Simulation summary

Within r2SCAN, wurtzite ZnSe in P63mc, hexagonal is found to have a donor level depth E_C − E_D (hydrogenic model) of 21.7 meV, an orbit radius of a donor electron in the hydrogenic model of 35.8 angstrom and a static dielectric constant for point-charge screening of 9.3. a Ti5Sn3(10-11) slab in P63/mcm, hexagonal was studied in LDA, where its surface energy equals 1.8 J/m^2. Tc3CoRu9 in Pm, monoclinic was studied in r2SCAN, where its cell volume per atom equals 14 Å^3/atom. Silicon at an interstitial site (Si_i) in rock salt ZnO was studied in a hydrogen-like model (on r²SCAN's band mass) (remark: a hydrogen-like estimate), where its donor ionization energy equals 0.01 eV and its deepest defect energy level (above the VBM or below the CBM, whichever is closer) equals 0.08 eV. Ge2Te in Cmcm, orthorhombic was studied in r²SCAN+D4, where its magnetic moment equals 0.0 μB/atom. CuInSeS in Cc was studied in HSE06, where its magnetic moment equals 0.0 μB/atom. Within r²SCAN+rVV10, Ag2CuGeSe4 in I-42m, tetragonal is found to have a formation energy per atom of -0.2 eV per atom. Within a learned potential, on slabs that it relaxed and DFT didn't, stannite Cu2CdSnS4 in I-42m (face: (1 0 1)) is found to have a Wulff-averaged surface energy from slabs optimized by a machine learning interatomic potential without DFT relaxation of 0.61 J/m^2, a fractional contribution of the dominant facet family to the Wulff surface area, using MLFF-relaxed rather than DFT-relaxed slabs of 37 %, an equilibrium crystal shape (ECS) flatness (slabs relaxed by ML potential, not DFT) of 1.657, a Wulff shape elongation (MLIP-relaxed slabs, no DFT relaxation) of 1, an equilibrium morphology sphericity (slabs optimised by ML potential, not by DFT) of 0.90 and a {101} contribution to the surface area of the equilibrium crystal shape (ECS), from slabs optimized with an ML potential rather than DFT of 10 %. a Cd2OS(110) slab in I-42d, tetragonal was studied in band alignment in G0W0 (on r²SCAN's bands), where its ionization energy (G0W0) equals 6.88 eV and its one-shot GW electron affinity at the most stable facet equals 5.48 eV. Within r2SCAN, Sc4Hf12H in P3m1, trigonal (without spin polarization) is found to have a cell volume per atom of 21 Å^3/atom. Within HSE06, Ba2BiFeSe5 in Pnma, orthorhombic is found to have a calculated E_g of 1.8 eV. Ti4O in Pmmm, orthorhombic was studied in r2SCAN, where its crystal density equals 4.88 g cm⁻³, its energy relative to competing phases equals 16 meV per atom, its E_coh per atom equals 5.52 eV per atom and its total DOS at the Fermi energy equals 0.66 per eV per atom. Within r²SCAN+rVV10, Ga2SiTe in P-4m2 is found to have an incompressibility of 60 GPa. tetradymite-type Bi2Te2Se in R-3m was studied in HSE06, where its calculated E_g equals 0.7 eV. Experimentally, it has a band gap of 0.29 eV (maximum of Bi2Te3-Bi2Se3 solid solutions, near this composition). Ca2Ir3O8 in R-3m, rhombohedral was studied in r2SCAN, where its formation energy per atom equals -1.6 eV per atom. CaCu2Ga2 in P4/nmm was studied in r2SCAN, where its formation energy per atom equals -0.3 eV per atom. Within r2SCAN, GdFeNi4 in P-6m2 is found to have an incompressibility of 152 GPa. Within a calculation of effective masses (r²SCAN on HSE06's structure, without spin-orbit coupling), Li2SrSiO4 in P3121, trigonal is found to have an electron density-of-states effective mass of 0.66 m₀, a hole density-of-states effective mass of 9.43 m₀, a ⟨m_h*⟩ of 6.50 m₀, a minimum energy separation to the next conduction band for states near the CBM of 0.46 eV, a minimum directional electron effective mass of 0.67 m₀ and a m*_e along the heaviest axis of 0.68 m₀. Within r2SCAN, Ba3Ir2O7 in I4/mmm, tetragonal is found to have a crystal density of 8.72 g cm⁻³, an energy relative to competing phases of 55 meV per atom, an E_coh per atom of 5.32 eV per atom and a total DOS at the Fermi energy of 0.42 per eV per atom. Al4SnO7 in Pmn21 was studied in r2SCAN, where its magnetic moment equals 0.0 μB/atom. Within a hybrid's calculation of manganese's light (HSE06 ΔSCF on r²SCAN+U's structure, scaled to measurement), Ca4B6O13 in I-43m is found to have a Mn²⁺ photoluminescence (PL) energy of 2.406 eV. a WC-type VN(11-21) slab was studied in PBEsol, where its surface energy equals 3.8 J/m^2. Ti4WC5 in C2/m, monoclinic was studied in r2SCAN, where its G-modulus equals 218 GPa and its modulus of elasticity equals 523 GPa. LiNb2Te4 in P3m1 was studied in r2SCAN, where its magnetic moment equals 0.0 μB/atom.